DFT results

KSrFeH₇ (P4̄), non-spin-polarized by r²SCAN => volume per atom 11.5 Å3/atom
CoF₄ (P1̄) by r2SCAN+U => site magnetic moment (max.) 3.12 μ_B, volume magnetization μ_0M 0.00 T, lowest energy among non-FM spin configurations, referenced to FM -12 meV per magnetic atom
Ni₂S₅ (P2₁) by PBE => volume per atom 26.2 Å3/atom
LaWN3 (R-3c), no spin by PBE => density ρ 9.45 g/cc, cohesion energy 6.66 eV atom⁻¹, electronic density of states at the Fermi level N(E_F) 0.16 per eV per atom
LiLuMo₂O₈ (P2) by r2SCANh => formation energy from the elements -2.54 eV atom⁻¹
LaYNiMnO₆ (P1̄) by r²SCAN => formation energy from the elements -2.83 eV atom⁻¹
wurtzite MgS by r²SCAN => shear elastic modulus 21 GPa, Young's modulus of elasticity 56 GPa
Bi₂ZrS₄ (R3̄m) by HSE06 => calculated band gap E_g 0.00 eV
Tl₃TaS₄ (I4̄3m) by optB86b-vdW => volume per atom 28.2 Å3/atom; vs lab value: volume 28.20 Å³/atom (diffraction)
Rb₃TlLa₂O₄ (R3̄m), non-spin-polarized by r²SCAN => density ρ 5.64 g/cc, cohesion energy 4.59 eV atom⁻¹, electronic density of states at the Fermi level N(E_F) 0.11 per eV per atom
Na₃Fe₄O₈ (P1) by r²SCAN => calculated E_g^dir 0.48 eV
CrSbO₃ (Pnma) by a study of an altermagnet's splitting in HSE06 (with r2SCAN's k-mesh correction) (remark: from a coarse k-mesh) => average altermagnetic splitting ⟨ΔE⟩ from HSE06 0.043 eV
LaYB₂N₄ (R32) by r2SCAN+rVV10 => density ρ 5.28 g/cc, formation energy with respect to competing phases 47 meV per atom, cohesion energy 6.67 eV atom⁻¹
Co₃Ni₂Be₄P (P4mm) by r²SCAN (remark: the magnetic order is undecided) => net magnetic moment μ 0.01 Bohr magnetons per atom
AgBiF₉ (P1) by r²SCAN => net magnetic moment μ 0.00 Bohr magnetons per atom
NiMnSbO₆ (Cmmm) by r²SCAN => volume per atom 10.1 Å3/atom